Calculated properties

## cubic Nb (columbium) in Im-3m
vdW-DF3-opt2 results
longitudinal velocity of sound: 4.95 km s⁻¹
transverse speed of sound: 1.69 km s⁻¹
θD: 210 K
observed: longitudinal speed of sound = 4.92 km/s (polycrystal, 293 K), transverse speed of sound = 2092 m/s (293 K), Debye temperature = 275 K (compiled low-temperature limit)